Computed values

When ordered Hf₀.₂₅Ti₀.₇₅O₂ (No. 8) (-2.25% isotropic strain within the (001) plane) is calculated with GFN1-xTB (tight binding), the V/N is 11 Å3/atom.
When zinc blende copper(I) chloride is calculated with PET-OMat-S (machine-learned potential), the V/N is 20 Å3/atom. Measurements on it find a volume of 19.90 Å³/atom (diffraction).
We ran MS2 on ordered AlP₀.₅As₀.₅ (No. 156) and found that its V/N is 22 Å3/atom.
We ran SevenNet-0 (machine-learned potential) on Al₃YSc₂O₉ (No. 65) (P = 2 GPa) and found that its V/N is 10 Å3/atom.
When NaH (Fm-3m) is calculated with SevenNet-l3i5 (machine-learned potential), the V/N is 14 Å3/atom. Experimentally, it has a volume of 14.53 Å³/atom (diffraction).
When Li₂AsCl (No. 187) (P = 4 GPa) is calculated with PBEsol, the V/N is 16 Å3/atom.
We ran r2SCAN+D3(BJ) on trigonal Se (P3221) (at 1.5 GPa) and found that its V/N is 25 Å3/atom. Experimentally, Se (P3221) at ambient pressure has a volume of 27.10 Å³/atom (diffraction).
We ran MACE-MPA-0 (machine-learned potential) on AlIr₄Ti (No. 216) and found that its V/N is 16 Å3/atom.
We ran LDA on NiTaSi (No. 216) and found that its V/N is 14 Å3/atom.
When KLaSn2O6 (P4/mmm) (+1% biaxial strain in the (001) plane) is calculated with PBE, the V/N is 14 Å3/atom.
We ran PET-MAD-S 1.6 (machine-learned potential) on NiPt₃Si₄ (No. 6) (-1% isotropic strain within the (001) plane) and found that its V/N is 14 Å3/atom.
We ran LDA on MoRu2Al (Fm-3m) and found that its V/N is 14 Å3/atom.